DFT results

Formula & Space group & Functional & V/N [Å³ per atom] & experimental value \\
\hline
BaBi$_{2}$Nb$_{2}$O$_{9}$ & Cmc2$_{1}$, No. 36 & r2SCAN & 14.4 & - \\
K3SbSe3 & P213 & r2SCAN+rVV10 & 32.7 & volume 33.51 Å³/atom (diffraction) \\